MgMo2O7 in Pa-3 by HSE06 hybrid DFT => calculated min. direct gap 5.11 eV, bandgap calculated with spin–orbit coupling (SOC) 5.09 eV
orthorhombic LaAsS in No. 62 by r2SCANh => calculated min. direct gap 0.89 eV, bandgap calculated with spin–orbit coupling (SOC) 0.84 eV, ρ$_{calc}$ 5.62 g/cm3, decomposition energy (negative if stable) -96 meV per atom
LiCa3ErO5 in C2 by HSE06 hybrid DFT (remark: 4f levels left out) => calculated min. direct gap 5.54 eV
tetragonal SrAg$_2$V$_4$O$_{12}$ in No. 125 by HSE06 hybrid DFT => calculated min. direct gap 3.32 eV, bandgap calculated with spin–orbit coupling (SOC) 3.29 eV
Mg2SiO4 in Fd-3m by HSEsol => calculated min. direct gap 7.12 eV, ρ$_{calc}$ 3.63 g/cm3, decomposition energy (negative if stable) 51 meV per atom; vs experiment: density = 3.56 g/cm³ (ringwoodite, calculated (X-ray) density, Mg end-member); Mg2SiO4 (forsterite, Pnma): band gap = 8.7 eV (300 K, normal-incidence specular reflectance)
SrPb5Cu2S7 in P1 by HSE06 hybrid DFT => calculated min. direct gap 1.72 eV
hexagonal La$_5$Si$_3$O$_{13}$ in No. 176 by HSE06 hybrid DFT => calculated min. direct gap 0.84 eV
triclinic (SF$_6$)(F$_2$) in No. 2 by HSE06 hybrid DFT => calculated min. direct gap 6.95 eV
NaZn3GaS5 in P213 by HSE06 hybrid DFT => calculated min. direct gap 3.33 eV
triclinic CaScAl$_3$O$_7$ in No. 2 by HSE06 hybrid DFT => calculated min. direct gap 6.27 eV, ρ$_{calc}$ 2.86 g/cm3, decomposition energy (negative if stable) 34 meV per atom
monoclinic MnFeSi$_2$N$_4$ in No. 7 by HSE06 hybrid DFT => calculated min. direct gap 3.48 eV
triclinic Lu$_8$O$_{11}$ in No. 1 by HSE06 hybrid DFT => calculated min. direct gap 1.60 eV
chalcopyrite MgSiP2 in I-42d by HSEsol => calculated min. direct gap 1.84 eV, ρ$_{calc}$ 2.32 g/cm3, decomposition energy (negative if stable) -65 meV per atom; vs experiment: band gap = 2.34 eV (chalcopyrite, UV-vis-NIR transmittance), density = 2.296 g/cm³ (chalcopyrite, X-ray)
monoclinic NaGeTaO$_5$ in No. 15 by B3LYP => calculated min. direct gap 5.50 eV, ρ$_{calc}$ 5.52 g/cm3
rhombohedral Al$_2$Ge$_3$Se$_2$ in No. 166 by HSE06 hybrid DFT => calculated min. direct gap 1.11 eV
orthorhombic TlPbCl$_3$ in No. 62 by r2SCAN meta-GGA => calculated min. direct gap 3.15 eV